First-principles data

Mg2Fe2AuGa7 in C2/c, monoclinic was studied in GGA-PBE, where its mean atomic volume equals 17.6 A^3/atom.

Experimentally, Lu (P63/mmc) has a volume of 29.50 Å³/atom (diffraction). Within RPBE, Lu in P63/mmc, hexagonal is found to have a mean atomic volume of 30.5 A^3/atom.